| Compound | Symmetry | System | Method | Remark | Result | observed |
|---|---|---|---|---|---|---|
| ordered Hg<sub>0.4</sub>Cd<sub>0.6</sub>S<sub>0.6</sub>Te<sub>0.4</sub> | R3m, No. 160 | - | LDA | doubtful: it includes the strain energy of another functional's geometry | ΔH<sub>f</sub> -0.34 eV per atom | - |
| 2H beta-CuCNS | - | - | GLLB-SC | - | calculated direct band gap 4.097 eV | CuCNS (rhombohedral beta-CuCNS, R3m): smallest direct gap = 3.84 eV (film, UV-vis absorption) |
| HfIrNiSi<sub>2</sub> | Cccm, No. 66 | - | LDA | - | average DOS within approximately ±0.2 eV of the Fermi level 0.415 states/eV per atom | - |
| YBO<sub>2</sub>Se | Cmc2<sub>1</sub>, No. 36 | +1.2% uniaxial strain along [010] | GGA-PBEsol | - | calculated bandgap 2.32 eV | unstrained YBO2Se (Cmc21): band gap = 3.45 eV (optical) |
| PdSn<sub>3</sub>P<sub>4</sub> | I-42m, No. 121 | - | r²SCAN | - | theoretical density 5.056 g/cm3; mean nearest-neighbour distance 2.420 angstrom; a-axis length 5.772 angstrom; c lattice constant 11.56 angstrom; average distance from the Sn site to its 4 nearest neighbors 2.560 angstrom | - |
| ScSb<sub>2</sub> | P4/nmm, No. 129 | - | MACE-MPA-0 (machine-learned potential) | - | elastic stiffness c11 87.35 GPa; elastic stiffness c12 61.87 GPa; elastic stiffness c13 27.84 GPa; elastic stiffness c33 87.18 GPa; elastic stiffness c44 -246.3 GPa; highest Γ-point phonon frequency of the simulation cell 197.9 1/cm | - |
| Zr<sub>2</sub>GaB | R-3m, No. 166 | - | TASK | - | average DOS within approximately ±0.2 eV of the Fermi level 0.380 states/eV per atom; average Fermi velocity 5.625 10⁵ m/s | - |
| Mg<sub>2</sub>RhAl | P6<sub>3</sub>/mmc, No. 194 | - | r²SCAN | - | ΔH<sub>f</sub> -0.51 eV per atom | - |